Calculated properties

HSE06 hybrid DFT run on Ga₂In₂BAs₅ (Cm), ε = +2% along [100], all other strain components zero finished: calculated Eg (direct) = 0.718 eV, E(ε) − E(0) = 4.179 meV atom⁻¹, uniaxial stress (tension positive) = 2.896 GPa
DFT (PBEsol) run on CdP2 (Pna21) finished: effective mass of electrons = 0.50 m_0
MS-PBEl run on Sc2Te2ClBr (Cm) (remark: doubtful) finished: effective mass of electrons = 1.49 m_0
vdW-DF-cx run on Mo₃HfN₄ (C2/m), -3% strain applied along the [001] axis finished: D(E) averaged from about 0.2 eV below to about 0.2 eV above EF = 0.353 states/eV per atom
DFT-LDA run on L10 RhV finished: D(E) averaged from about 0.2 eV below to about 0.2 eV above EF = 1.087 states/eV per atom, ⟨vF⟩ = 4.441 10⁵ m/s
PET-OMAD-S (machine-learned potential) run on SrTiO3 (I4/m), -2% biaxial strain in the (001) plane finished: mean atomic volume = 13.6 Å³/atom [experimental value: unstrained SrTiO3 (Pm-3m): volume = 11.91 Å³/atom (diffraction)]
DFT (PBEsol) run on PdMn₆Fe (Pmm2) finished: ρ_calc = 9.434 g/cm^3, mean nearest-neighbour distance = 2.418 Å, length of lattice vector a = 2.505 Å, unit-cell edge length b = 7.996 Å, c-axis length = 4.323 Å, average distance from the Mn site to its 12 nearest neighbors = 2.475 Å
SevenNet-l3i5 (machine-learned potential) run on GaCu₃Ca₂ (R3̄m) finished: lowest optical phonon frequency at Γ (imaginary shown as negative) = 85.65 1/cm
r2SCAN meta-GGA run on BiAgRb₂Br₆ (Fm3̄m), +2% strain applied along the [111] axis finished: mean atomic volume = 36.1 Å³/atom
DFT (PBEsol) run on Au₁₅Pt (P6̄m2) finished: lowest optical phonon frequency at Γ (imaginary shown as negative) = 29.14 1/cm
SG4 run on CuIr₄Sr₂Sb₃ (P4̄m2) finished: mean atomic volume = 20.5 Å³/atom
rev-vdW-DF2 run on C₆NH₆Br₃ (P2₁/m), (001) biaxial strain, ε = -2% finished: mean atomic volume = 13.6 Å³/atom [experimental value: unstrained C6NH6Br3 (P21/m): volume = 14.00 Å³/atom (133 K, diffraction)]
WC run on B₅PAs₂Sb₂ (I4̄m2) finished: effective mass of electrons = 0.47 m_0
MACE-MPA-0 (machine-learned potential) run on Cr₂Ti₂N₃ (I4/mmm), sheared by +6.75% between the [110] and [001] axes finished: E(ε) − E(0) = 11.86 meV atom⁻¹, shear component of the stress tensor = 5.734 GPa
r2SCAN meta-GGA run on NbTa₃Y₄O₁₆ (C2), lattice fixed to that of Sc₄Ta₃NbO₁₆ finished: mh* (harmonic average over directions) = 1.359 m_0
r2SCAN meta-GGA run on PbAgLa₂ (Fm3̄m) finished: c44 = 20.13 GPa, isotropic Poisson ratio (VRH) = 0.372, polycrystalline P-wave velocity = 3.000 km s⁻¹, shear sound speed (polycrystalline) = 1.353 km s⁻¹, θD from the mean sound velocity = 145.9 K